First-principles data

* PbTiO2Se (P4/mmm): r²SCAN volume 16 A^3/atom
* Nb5TiN6 (P-3m1): GGA-PBE volume 11 A^3/atom
* hexagonal sodium antimonide (P63/mmc), +1.5% biaxial strain parallel to (0001): WC volume 30 A^3/atom [experimental value: unstrained Na3Sb (P63/mmc): volume 29.48 Å³/atom (diffraction)]
* HfZrN2 (Amm2): GGA-PBEsol volume 12 A^3/atom